DFT results

* tetragonal Sc-Co compound Sc2Co [I4/mcm]: optB86b-vdW energy of formation -0.28 eV/atom; vs measured: formation enthalpy = -80.09 kJ/mol, or -0.2767 eV/atom (powder, direct synthesis calorimetry)
* cubic Y-Ag compound YAg [Pm-3m]: r²SCAN+rVV10 energy of formation -0.32 eV/atom; vs measured: formation enthalpy = -53.6 kJ/mol
* tetragonal Cs5P5Se12 [P-4]: PBE energy of formation -0.63 eV/atom
* cubic ytterbium titanium oxide (Yb2Ti2O7) [Fd-3m]: SCAN energy of formation -3.46 eV/atom
* tetragonal neodymium boride (NdB4) [P4/mbm]: BEEF-vdW, with its ensemble's spread energy of formation -0.57 eV/atom; vs measured: formation enthalpy = -266 kJ/mol (give or take 0.016, at 298 K)
* CaPtO3 [Cmcm]: r²SCANh energy of formation -1.79 eV/atom
* cubic iron manganese silicide (Fe2MnSi) [Fm-3m]: PBEsol energy of formation -0.38 eV/atom
* antifluorite Li2Te: vdW-DF3-opt2 energy of formation -1.06 eV/atom; vs measured: formation enthalpy = -85 kcal/mol (298 K)
* orthorhombic PrScO3: revTPSS energy of formation -3.53 eV/atom
* Ba2V4Te3O18 [C2/c]: revPBE (remark: it relaxed far from the starting structure) energy of formation -1.98 eV/atom
* β-BeI2: AM05 (remark: it relaxed far from the starting structure) energy of formation -0.54 eV/atom; vs measured: BeI2 (phase not stated): formation enthalpy = -189 kJ/mol (298 K)
* cubic europium titanium oxide (EuTiO3) [Pm-3m]: r²SCANh energy of formation -3.47 eV/atom
* AuCu3-type TmIn3: vdW-DF2 energy of formation -0.20 eV/atom
* perovskite SmCrO3: r²SCAN+D4 energy of formation -3.23 eV/atom
* C15 ZrFe2 [Fd-3m]: HSE06 energy of formation -0.15 eV/atom; vs measured: formation enthalpy = -75 kJ/mol (298.15 K, value recommended from a review of earlier thermodynamic measurements)
* cadmium thiogallate (CdGa2S4): HSE06 energy of formation -0.82 eV/atom
* triclinic K2Mn(SO4)2·2H2O [P-1]: r²SCAN+D4 energy of formation -1.67 eV/atom; vs measured: K2Mn(SO4)2(H2O)2 (phase not stated): formation enthalpy = -743.7 kcal/mol (298 K)
* hexagonal Mn5Si3 [P6_3/mcm], based on the r2SCAN crystal structure: RPA (remark: from α-Mn) energy of formation -0.32 eV/atom; vs measured: formation enthalpy = -48 kcal/mol (D88, 298 K)
* tetragonal chromium boride (Cr5B3) [I4/mcm]: BLYP energy of formation -0.31 eV/atom; vs measured: formation enthalpy = -248.9 kJ/mol, or -0.3225 eV/atom (tetragonal, 298 K)
* rock-salt ZrN: PBE+D3 energy of formation -1.89 eV/atom; vs measured: formation enthalpy = -87 kcal/mol (298 K)
* pyrochlore Y2Ti2O7: r²SCAN+rVV10 energy of formation -3.71 eV/atom; vs measured: formation enthalpy = -3874 kJ/mol (298 K)
* CaMgSi [Pnma]: PBE+D3 energy of formation -0.49 eV/atom
* siderite (FeCO3) [R-3c]: r²SCAN0 energy of formation -1.73 eV/atom; vs measured: formation enthalpy = -178.7 kcal/mol (siderite, 298 K)
* Ba2TiO4 [P21/c]: PBE+D3 energy of formation -3.09 eV/atom; vs measured: formation enthalpy = -2243 kJ/mol